DFT-PBEsol predicts that Ru2Ni2CuAl5 (P2/m) (-1.2% axial strain in the [001] direction) has a lattice parameter a of 6.383 Å, a b of 3.031 Å, a lattice parameter c of 6.466 Å, a crystallographic density Dx of 6.882 g/cc, a nearest-neighbor distance averaged over all atoms of 2.503 Å and a d_min(Al–first shell) of 2.468 Å.
PET-OMAD-S (machine-learned potential) predicts that InGaSe2 (I222) has an atomic volume of 24.4 Å³ per atom.
PET-OMat-S (machine-learned potential) gives Bi2RuFeO6 (C2/m) (at 4.5 GPa) an atomic volume of 12.5 Å³ per atom.
DFT (LDA) gives InGaTe3 (Cm) a crystallographic density Dx of 6.364 g/cc, a nearest-neighbor distance averaged over all atoms of 2.733 Å, a lattice parameter a of 17.26 Å, a b of 4.245 Å, a lattice parameter c of 8.289 Å and a conventional-cell β of 102.8 deg.
revPBE predicts that VNbO4 (Cmmm) has a total magnetic moment per atom of 0.33 μB per atom.
DFT-PBE gives ordered InAs0.25Sb0.75 (P-4m2) (1 GPa) a minimum optical phonon frequency ω_min at the Γ point (imaginary modes negative) of 36.72 1/cm.
GFN1-xTB (tight binding) predicts that In3Ga2AlN6 (Cm) (8 GPa) has an atomic volume of 13.7 Å³ per atom.
DFT-PBE gives Na2BaMgPNO8 (P3) a CBM effective mass of 0.62 m_0.
DFT-PBEsol predicts that TaNb2WC4 (Pmm2) (+4.5% biaxial (001) strain at constant perpendicular cell length) has a mean density of states in a window of roughly ±0.2 eV centred on EF of 0.724 states/eV per atom, an elastic strain energy of 100.7 meV per atom and a mean biaxial stress (tension positive) of 29.90 GPa.
GW (G0W0@PBEsol) gives ordered Si0.625Ge0.375 (P-43m) (-1.5% axial strain in the [110] direction) a theoretical energy gap of 0.72 eV.
DFT-PBE predicts that CsInCl3 (P63/mmc) has a theoretical energy gap of 0.00 eV. As measured, CsInCl3 (charge-ordered distorted double perovskite, I4/m) has an optical gap of 3.0 eV (300 K, optical absorbance).
DFT-PBEsol gives LiNbO3-type NiTiO3 (remark: doubtful) a theoretical energy gap of 0.96 eV.
PW91 predicts that a sheet of NbWTe4 (remark: doubtful: the average over energy may be far from the value at the Fermi level itself, and can even change the other way) has a mean density of states in a window of roughly ±0.2 eV centred on EF of 0.655 states/eV per atom.
DFT-PBEsol gives Sn3Ge3Si6N16 (P1) (remark: doubtful) a hole effective mass (harmonic mean over directions) of 1.699 m_0.
DFT (LDA) predicts that ordered Sn0.5Ge0.25Si0.25 (Pmm2) (-2% equibiaxial strain in (001)) (remark: doubtful) has a mean density of states in a window of roughly ±0.2 eV centred on EF of 0.078 states/eV per atom.
SevenNet-l3i5 (machine-learned potential) gives Ga3AlP4 (Amm2) (at 6 GPa) an atomic volume of 19.5 Å³ per atom.